Simulation summary

| Compound | Space group | System | Theory | Remark | Result | measured |
|---|---|---|---|---|---|---|
| tetragonal ordered Ti<sub>0.25</sub>Zr<sub>0.75</sub>O<sub>2</sub> | No. 139 | at the lattice parameters of HfZr<sub>3</sub>O<sub>8</sub> | r²SCAN | doubtful | directional harmonic mean hole mass ⟨1/m<sub>h</sub>*⟩⁻¹ 0.713 m_e | - |
| orthorhombic Sr<sub>2</sub>Zr<sub>2</sub>Sb<sub>3</sub>Cl<sub>3</sub> | No. 38 | - | GGA-PBE | - | calculated bandgap 0.00 eV | - |
| marcasite-type ruthenium diarsenide | - | +1.5% strain along [010], no Poisson relaxation | GGA-PBE | - | electron band mass 0.75 m_e | - |
| monoclinic In<sub>4</sub>BrClI<sub>2</sub> | No. 8 | - | r²SCAN | - | volume per atom 34.8 Å^3/atom | - |
| 2H-aluminum nitride | - | - | mBJ | - | calculated smallest direct gap 5.196 eV | band gap 6.2 eV (adamantine, 300 K) |
| VSe<sub>2</sub> (vanadium diselenide) | - | nanosheet, at the lattice parameters of NbSe<sub>2</sub> | GGA-PBEsol | - | mean distance to the closest neighbouring atom 2.515 Å; thickness t measured between outermost atomic centres 3.118 Å; ⟨d⟩ from the V site to its 6 NNs 2.515 Å | - |
| hexagonal TiO<sub>2</sub> (titanium dioxide) | No. 180 | - | LDA | - | formation energy from the elements -3.23 eV per atom | TiO2 (phase not stated): formation enthalpy -944 kJ/mol, or -3.261 eV/atom (298 K) |
| tetragonal ordered Hf<sub>0.5</sub>Ti<sub>0.5</sub>O<sub>2</sub> | No. 119 | - | PBE0 | - | calculated smallest direct gap 4.898 eV | - |
| orthorhombic Pb<sub>3</sub>GeSn<sub>2</sub> | No. 44 | - | SevenNet-0 (machine-learned potential) | doubtful: it relaxed to a cell whose proportions differ from the given one's by over 8%; without LO-TO splitting | maximum zone-center phonon frequency (no LO-TO splitting) 183 cm^-1 | - |
| 1T-platinum diselenide | No. 164 | +0.8% (0001) biaxial strain | optB88-vdW | doubtful: it relaxed to a cell whose proportions differ from the given one's by over 8%; without LO-TO splitting | maximum zone-center phonon frequency (no LO-TO splitting) 214 cm^-1 | - |
| tetragonal CaMgTe<sub>2</sub>Se<sub>8</sub> | No. 82 | at 8 GPa | GGA-PBE | - | electronic density of states near the Fermi level (within about 0.4 eV) 0.401 states/eV per atom | - |
| MoMnN | P2/c | - | GGA-PBE | - | electronic density of states near the Fermi level (within about 0.4 eV) 0.709 states/eV per atom; spin polarization ratio near the Fermi energy 6.34 %; largest local magnetic moment (spin contribution) 2.249 μ_B; energy relative to the ordered I-4m2 structure 0.194 meV per atom | - |
| tetragonal YCuAs<sub>2</sub> | No. 129 | - | GGA-PBE | - | volume per atom 19.0 Å^3/atom | volume 18.67 Å³/atom (293 K, diffraction) |
| tetragonal IrCu<sub>2</sub> | No. 139 | - | GGA-PBEsol | without LO-TO splitting | maximum zone-center phonon frequency (no LO-TO splitting) 244 cm^-1 | - |
| rhombohedral Zn<sub>2</sub>AsI | No. 160 | - | WC | - | volume per atom 26.7 Å^3/atom | - |
| trigonal In<sub>3</sub>NPSb | No. 156 | - | GGA-PBEsol | - | volume per atom 24.4 Å^3/atom | - |
| TiNiGe2Si2 | F222 | - | r²SCAN | - | electronic density of states near the Fermi level (within about 0.2 eV) 0.566 states/eV per atom | - |
| hexagonal La<sub>2</sub>Pb | No. 194 | - | r²SCAN | without LO-TO splitting | maximum zone-center phonon frequency (no LO-TO splitting) 107 cm^-1 | - |
| hexagonal SnO<sub>2</sub> (tin dioxide) | No. 180 | - | GGA-PBE | - | relative energy E<sub>rel</sub> (reference: R32 structure) 20.89 meV per atom | - |
| MgCd2ZnTe4 | Cm | +2% biaxial strain in the (001) plane, other dimensions held | GLLB-SC | - | calculated bandgap 1.66 eV | - |
| trigonal AuAgSn<sub>2</sub> | No. 156 | - | GGA-PBE | - | volume per atom 23.9 Å^3/atom | - |
| orthorhombic MnFePtCo<sub>5</sub> | No. 47 | +2% uniaxial strain parallel to [010] | GGA-PBE | - | d<sub>max</sub> from Pt to its first coordination shell 2.616 Å; mean ε<sub>trans</sub> -0.648 % | - |
| gray arsenic | No. 166 | - | PBE+D3(BJ) | - | density ρ 5.955 g/cm^3; mean distance to the closest neighbouring atom 2.538 Å; lattice parameter a 3.789 Å; unit-cell edge length c 10.08 Å; shortest As nearest-neighbor distance 2.538 Å | density 5.72 g/cm³ (grey metallic (rhombohedral)), a = 3.76, c = 10.555 Å (arsenic structure, 299 K, X-ray diffraction) |
| rhombohedral TiIrO<sub>3</sub> | No. 161 | - | GGA-PBE | - | formation energy from the elements -1.63 eV per atom | - |
| monoclinic ZrSi<sub>2</sub>O<sub>6</sub> | No. 5 | - | GGA-PBE | - | electron band mass 0.74 m_e | - |
| trigonal ordered In<sub>0.5</sub>Ga<sub>0.5</sub>N | No. 156 | - | LDA | - | electron band mass 0.07 m_e | - |
| monoclinic ZrSnSe<sub>2</sub>Te<sub>2</sub> | No. 10 | at the lattice parameters of ZrPtSe<sub>2</sub>Te<sub>2</sub> | rVV10 | - | electronic density of states near the Fermi level (within about 0.2 eV) 0.427 states/eV per atom | - |
| CdTiO3 | R3c | - | PBE+U | - | volume per atom 11.6 Å^3/atom | CdTiO3 (Pna21): volume 11.03 Å³/atom (diffraction) |
| monoclinic AgAl<sub>5</sub> | No. 12 | - | LAK | - | electronic density of states near the Fermi level (within about 0.2 eV) 0.317 states/eV per atom | - |
| VTiO4 | Cmmm | on the lattice of GeTiO4 | GGA-PBE | - | electronic density of states near the Fermi level (within about 0.2 eV) 0.517 states/eV per atom; spin polarization ratio near the Fermi energy 99.77 %; largest local magnetic moment (spin contribution) 0.761 μ_B | - |
| trigonal VAsF | No. 156 | - | LDA (VWN) | - | calculated bandgap 0.00 eV | - |
| In2Ga3P5 | R3m | - | PET-OMat-S (machine-learned potential) | - | compression modulus 67 GPa | - |